DFT results

| formula | symmetry | system | lab value | method | remark | result |
|---|---|---|---|---|---|---|
| ZrNi₅ | F4̄3m | neutral Zr antisite on the Ni site (Zr_Ni) (16-fold site), 24-atom cell | - | PBE | - | density of states within about 0.4 eV of the Fermi level 0.914 states/eV per atom |
| L12 PtAu₃ | Pm3̄m | neutral Au antisite on the Pt site (Au_Pt), 32-atom cell, Pt-rich | - | r2SCAN | doubtful | formation energy -0.38 eV |
| zinc oxide | F4̄3m | Ga dopant on a Zn site (Ga_Zn), 1 in 16 | - | PBEsol | - | lattice constant a 4.568 Å; mean distance from the doped site to its 4 nearest neighbours 1.884 Å; change in volume per atom 0.647 % |
| ScInAl2N4 | I-4 | Cd substituting for Al (site 1 of 2), under -1% of biaxial strain in the (001) plane, 25% Cd | - | PBE | - | net spin moment of the cell 1 μB; largest spin moment on one atom 0.157 μB |
| (1 0 0) CuMnAs surface | P4/nmm | 8.9 Å film | - | PBEsol | not the ground state | mean distance to the nearest neighbour 2.415 Å; distance between the film's outermost nuclei 7.529 Å; shortest distance between two atoms 2.354 Å |
| TaSnS₃Se | Pm | 2D form, 1 layer | - | PBE | - | density of states within about 0.2 eV of the Fermi level 0.387 states/eV per atom |
| indium monotelluride-II | - | - | - | LDA | - | density of states within about 0.4 eV of the Fermi level 0.383 states/eV per atom |
| GST124 | R3m | - | - | r2SCAN+rVV10 | - | lattice constant a 4.247 Å; lattice constant c 42.02 Å |
| 1T-lithium titanium disulfide | P3̄m1 | - | volume 16.03 Å³/atom (diffraction) | PBE | - | volume 16.1 Å³/atom |
| Hf₂ZrSnSe₈ | - | 2D form | - | r2SCAN | doubtful: it includes the strain energy of another functional's geometry | formation energy -1.22 eV/atom |
| MgZnO₂ | Pmn2₁ | Mn dopant on a Zn site (Mn_Zn), 1 in 8 | - | AM05 | - | net spin moment of the cell 5 μB; largest spin moment on one atom 4.376 μB |
| BAlSb₂ | R3m | - | - | r2SCAN | - | formation energy 0.24 eV/atom |